DFT results

When copper metavanadate (P-1) (+1% [001] uniaxial strain, lateral dimensions fixed) is calculated with r²SCAN, the largest spin moment on one atom is 0.664 μB, the energy relative to the unstrained cell is 0.473 meV/atom and the uniaxial stress, positive in tension is 1.248 GPa. In experiments on unstrained CuV2O6 (triclinic, P-1), the ordered moment is 0.7 μB (for Cu, 0 K, powder neutron diffraction with NMR extrapolation).